* Li₂RaSnSe₄ [I4̄2m, No. 121]: r2SCAN+D3(BJ) orientationally averaged effective hole mass (harmonic average) 0.806 mₑ
* Ba₂LaRuO₆ [P1̄, No. 2], external pressure of 4 GPa: PBEsol (remark: not the ground state) volume 15 A^3/atom [experimental value: Ba2LaRuO6 (P-1) at ambient pressure: volume 15.59 Å³/atom (diffraction)]
* LaCo₃Pd₂ [Cmmm, No. 65], under uniaxial strain of -1% in the [010] direction: HISS magnetic moment per atom 1.0 μ_B/atom
* BaPb3Ga4O10 [P1]: r²SCAN (remark: doubtful) orientationally averaged effective hole mass (harmonic average) 2.576 mₑ